monoclinic ordered Sn0.25Ge0.75C (space group C2/m) by DFT-PBE => enthalpy of formation 0.60 eV/atom
rutile-type ZrO2, +0.5% equibiaxial strain in (001) by DFT-PBEsol => V/N 12.8 Å³/atom; vs experiment: unstrained ZrO2 (P21/c): volume 11.74 Å³/atom (diffraction)